DFT results

DFT-r2SCAN run on Bi1 Ga1 Sn1 [I4mm] finished: ρ = 8.16 g/cc, signed distance to the hull of all other phases (positive above) = 234 meV atom⁻¹, cohesive energy per atom = 2.58 eV per atom, DOS at EF = 0.46 per eV per atom
r²SCAN+rVV10 run on S1 Te1 Zn2 (010) [Cm] finished: VBM depth below vacuum = 5.78 eV
r²SCAN+rVV10 run on Sc2MoO6 [P42/mnm] finished: heat of formation = -3.11 eV per atom
DFT-r2SCAN run on La1 Os1 Si3 [I4mm] finished: net magnetization = 0.00 Bohr magnetons per atom
DFT-HSE06 run on Fe3 Ga1 Ge2 [P6/mmm] finished: bulk modulus calculated with the HSE06 hybrid functional = 101 GPa, G_HSE06 = 60 GPa, E (HSE06) = 150 GPa
DFT-PBEsol run on TmVO4 [I41/amd], (310) surface finished: E_surf = 0.75 J m⁻²
Boltzmann equation in PET-MAD, on a structure that the potential relaxed and DFT didn't run on Cd1 Mg1 Te4 Zn2 [I-42m], temperature: 300 finished: proportion of lattice thermal conductivity due to interband phonon tunnelling at 300 K (Boltzmann transport, machine-learned interatomic potential) = 0.93 %, relative contribution of four-phonon processes to the scattering of heat-carrying modes at 300 K, from the Boltzmann transport equation with a machine-learned potential = 18.6 %, mean free path above which phonons carry half of the heat at 300 K (Boltzmann transport, machine-learned potential) = 176.8 nm, lattice thermal conductivity along the a axis at 300 K from the Boltzmann transport equation with a machine learning interatomic potential = 7.90 W/(m·K), b-axis lattice thermal conductivity at 300 K (machine-learned interatomic potential, phonon BTE) = 7.90 W/(m·K), c-axis κ_lat at 300 K from Boltzmann transport with a machine-learned force field = 7.04 W/(m·K)
DFT-r2SCAN run on Hf2O [P-31m] finished: K0 = 185 GPa
r²SCAN, from the optical spectrum run on B2 Ir3 Tm1 [P6/mmm] finished: Drude plasma frequency = 4.41 eV
DFT-HSE06 run on Hf2TiO6 [P42/mnm] finished: calculated energy gap = 4.31 eV
r²SCAN+rVV10 run on Sn1 Te3 [P4/mmm] finished: K0 = 50 GPa
DFT-HSE06 run on Nd2 O11 Te4 [C2/c] finished: atomic volume = 15.7 Å³ per atom [measured: volume = 15.18 Å³/atom (diffraction)]